BaZn2O3 (Immm) was studied in the study of doping limits (r2SCAN, against HSE06's band edges), where its n-type doping limit below the CBM equals 0.27 eV and its p-type doping limit above the VBM equals 0.68 eV. Lithium incorporated on the indium sublattice (Li_In) in stannite-type CuZn2InS4 was studied in the study of a defect (r2SCAN, along one configuration coordinate), where its full width at half-maximum (FWHM) of the defect-related PL band at room temperature equals 0.19 eV. Within r2SCAN, kalsilite (KAlSiO4) (P63, No. 173) is found to have a V/N of 14.4 Å^3/atom. In experiments on it, the volume is 14.35 Å³/atom (diffraction). Within r2SCAN, the platinum tin tungsten sulfide Pt7Sn8WS8 (P1, No. 1) is found to have a V/N of 19.7 Å^3/atom. An interstitial nitrogen atom (N_i) in gadolinium scandium oxide GdScO2 (R-3m, No. 166) was studied in r2SCAN (remark: may include the filling of a band), where its binding energy of an extra nitrogen atom to the host lattice equals 2.44 eV. LiNbO3-type ZnSnO3 (R3c, No. 161) was studied in HSE06, where its calculated band gap equals 3.19 eV. In the lab, it shows a band gap of 3.4 eV. MgCdS2 (P-4m2) was studied in r2SCAN, where its total magnetic moment per atom equals 0.00 Bohr magnetons per atom. BiCu3O6 (Cmmm) was studied in r2SCAN, where its V/N equals 11.2 Å^3/atom. Ba3Ca2Si2N6 (C2/c, No. 15) was studied in r2SCAN, where its V/N equals 17.2 Å^3/atom. Within r2SCAN, the indium gallium aluminum phosphide In3GaAl8P12 (P1, No. 1) is found to have a formation enthalpy of -0.63 eV/atom. Within the study of a defect in HSE06 (in r2SCAN+rVV10's lattice), a missing selenium atom (v_Se) in NdSb3Se6 (P21/m, No. 11) (remark: 4f levels left out) is found to have a defect acceptor charge transition level (CTL) relative to EV from the HSE06 hybrid functional of 0.65 eV, a HSE06 energy separation between the deepest anion vacancy level and the nearer band edge of 0.52 eV and an EC − ED (HSE06) of 0.50 eV. A neutral missing selenium atom (v_Se) in SbAsSe3 (P21/c, No. 14) was studied in r2SCAN, where its change in total supercell magnetisation on introducing a vacancy equals 0.00 μ_B.